Calculated properties

Within HSE06@PBE, the (100) surface of beta-Ga2O3 (5.9 Å thin film) is found to have a theoretical direct gap Eg,dir of 4.160 eV. In the lab, bulk Ga2O3 (β, C2/m) shows a smallest direct gap of 4.9 eV (ARPES).

Within DFT-PBE, ilmenite LiNbO3 is found to have a theoretical direct gap Eg,dir of 4.010 eV. When LiNbO3 (R3c) is measured, the smallest direct gap is 3.8 eV (single crystal, optical absorption).

Within HSE06@PBE, the (001) surface of orthorhombic NaO4Cl in Cmcm, No. 63 (14.2 Å thin film) is found to have a theoretical direct gap Eg,dir of 8.001 eV.

The (001) surface of diamond-cubic Ge in Fd-3m, No. 227 (slab thickness 5.7 Å, H-passivated) was studied in PBE0@PBE, where its theoretical direct gap Eg,dir equals 3.510 eV.

A 2D form of PbO in P4/nmm, No. 129 (4-layer) was studied in HSE06@PBE, where its theoretical direct gap Eg,dir equals 2.944 eV. When bulk PbO (P4/nmm) is measured, the smallest direct gap is 2.84 eV (300 K, optical absorption).

The (110) surface of ScAlN2 in P4/mmm (4.3 Å film) was studied in HSEsol, where its theoretical direct gap Eg,dir equals 2.101 eV.

Zn2SiO4 in Pbam, No. 55 was studied in PBE+D3(BJ), where its theoretical direct gap Eg,dir equals 2.433 eV. Measurements on Zn2SiO4 (willemite, R-3) find a band gap of 5.4 eV.

The (110) surface of zinc-blende GaN in F-43m (9.5 Å film) was studied in PW91, where its theoretical direct gap Eg,dir equals 1.698 eV. As measured, bulk GaN (cubic, F-43m) has a band gap of 3.3 eV.

The (001) surface of rock salt YN (7.3 Å thin film) was studied in BLYP, where its theoretical direct gap Eg,dir equals 0.421 eV. As measured, bulk YN (Fm-3m) has a smallest direct gap of 1.45 eV (powder, optical absorption edge).

Within DFT-r2SCAN, monoclinic Li2ZrO3 is found to have a theoretical direct gap Eg,dir of 4.439 eV. In the lab, it shows a smallest direct gap of 5.5 eV (powder, UV-vis diffuse reflectance).

Within rVV10, Ag4BrClI2 in I4mm, No. 107 is found to have a theoretical direct gap Eg,dir of 0.830 eV.

Within DFT-HSE06, the (001) surface of CuTaS3 in Pnma, No. 62 (11.7 Å thin film) is found to have a theoretical direct gap Eg,dir of 1.207 eV. In experiments on CuTaS3 (Pnma), the optical gap is 1.0 eV (roughly, at an unstated temperature, by diffuse reflectance, on a powder).

Within r²SCAN+D3(BJ), a sheet of Sn3S4Se2 in C2/m (1 layer) is found to have a theoretical direct gap Eg,dir of 1.269 eV.

Within DFT-HSE06, the (001) surface of rock salt PbTe (19.7 Å thin film) is found to have a theoretical direct gap Eg,dir of 1.542 eV. Experimentally, bulk PbTe (rocksalt, Fm-3m) has a smallest direct gap of 0.32 eV (300 K, direct).

The (110) surface of alpha-ThSiO4 (12.6 Å thin film) was studied in DFT-HSE06, where its theoretical direct gap Eg,dir equals 5.880 eV.

A 2D form of HfPtS4 in P2/m, No. 10 (2-layer) was studied in HSE06@PBE, where its theoretical direct gap Eg,dir equals 1.990 eV.

Within HSE06@PBE, the (10-10) surface of wurtzite ZnSe in P63mc, No. 186 (3.4 Å thin film) is found to have a theoretical direct gap Eg,dir of 3.296 eV. In experiments on bulk ZnSe (wurtzite, P63mc), the band gap is 2.8 eV (300 K, direct).

Within HSE06@PBE, the (100) surface of LiP5 in Pna21, No. 33 (5.2 Å thin film) is found to have a theoretical direct gap Eg,dir of 1.394 eV.

Within r²SCAN+rVV10, a 2D form of ordered Hf0.5Zr0.5S2 in P2/m, No. 10 (2-layer) is found to have a theoretical direct gap Eg,dir of 1.358 eV.

Within SCAN, a 2D form of ordered GaTe0.5S0.5 in R3m, No. 160 (1-layer) is found to have a theoretical direct gap Eg,dir of 1.301 eV.

Within HSE06@PBE, the (010) surface of Cd3ZnS2Se2 in Cm, No. 8 (10.4 Å thin film) is found to have a theoretical direct gap Eg,dir of 2.271 eV.

Within HSE06@PBE, a 2D form of PbBrI in R3m, No. 160 (3-layer) is found to have a theoretical direct gap Eg,dir of 3.090 eV.

Within PW91, Ga2AlSb3 in P3m1, No. 156 (remark: doubtful: the gap is so narrow that the bands may be crossed or inverted) is found to have a theoretical direct gap Eg,dir of 0.058 eV.

Within DFT-r2SCAN, the (110) surface of zinc blende BSb (7.4 Å thin film) is found to have a theoretical direct gap Eg,dir of 1.164 eV.